According to HSE06, Rb2TlInO4 [I-4] has a calculated band gap of 2.3 eV. According to r2SCAN+U, copper iron fluoride (Cu₂FeF₆) [#2] has a density of 3.89 g/cm³, an energy above competing phases of 76 meV/atom and a states at Fermi level of 0.13 per eV per atom. At the r2SCAN+rVV10 level, Cr₂SiOSe₄ [#160] shows a density of 4.56 g/cm³, an energy above competing phases of 51 meV/atom, a cohesive energy of 4.38 eV/atom and a states at Fermi level of 0.02 per eV per atom. According to r2SCAN+rVV10, Sc₃AsSe₆ [#12] has a net magnetic moment of 0.0 μB per atom. At the r2SCAN+U level, gallium titanium oxide (GaTi₃O₆) [#193] shows a largest atomic moment of 0.60 μB, a magnetisation of 0.00 T and a lead of parallel spins over the best other order of -3 meV per magnetic atom. At the r2SCAN+rVV10 level, yttrium indium hafnium telluride (YInHfTe₅) [#6] shows a volume of 33 Å³ per atom. According to HSE06+D3, PtGa₂SiS₆ [#2] has a net magnetic moment of 0.0 μB per atom. As measured, FeSe2 (marcasite-type orthorhombic, Pnnm) has a bulk modulus of 114.1 GPa (single crystal, 300 K, single-crystal X-ray microdiffraction in diamond anvil cell). At the r²SCAN level, pyrite-type iron diselenide shows a bulk modulus of 124 GPa. At the r²SCAN level, ZnGeSiO₅ [#58] shows a formation energy of -2.1 eV per atom. According to r²SCAN, calcium vanadium phosphide (Ca₅VP₄) [#26] has a net magnetic moment of 0.0 μB per atom. According to r²SCAN, rhodium titanium nitride (RhTi₄N₃) [#166] has a density of 6.41 g/cm³, an energy above competing phases of 68 meV/atom, a cohesive energy of 6.42 eV/atom and a states at Fermi level of 0.49 per eV per atom. According to r2SCAN+rVV10, CuAsF₅ [#4] has a formation energy of -2.1 eV per atom. At the r2SCAN+rVV10 level, (AsF₃)(BF₃) [#19] shows a formation energy of -2.6 eV per atom. At the r2SCAN+rVV10 level, magnesium tungsten selenide (Mg₂WSe₄) [#156] shows a formation energy of -0.7 eV per atom. Experimentally, GeS2 (amorphous) has an optical gap of 3.07 eV. At the HSE06 level, GeS2 [Ibam] shows a calculated band gap of 3.2 eV. According to r2SCAN+U, thallium iron oxide (TlFeO₃) [#161] has a density of 8.70 g/cm³ and an energy above competing phases of 32 meV/atom.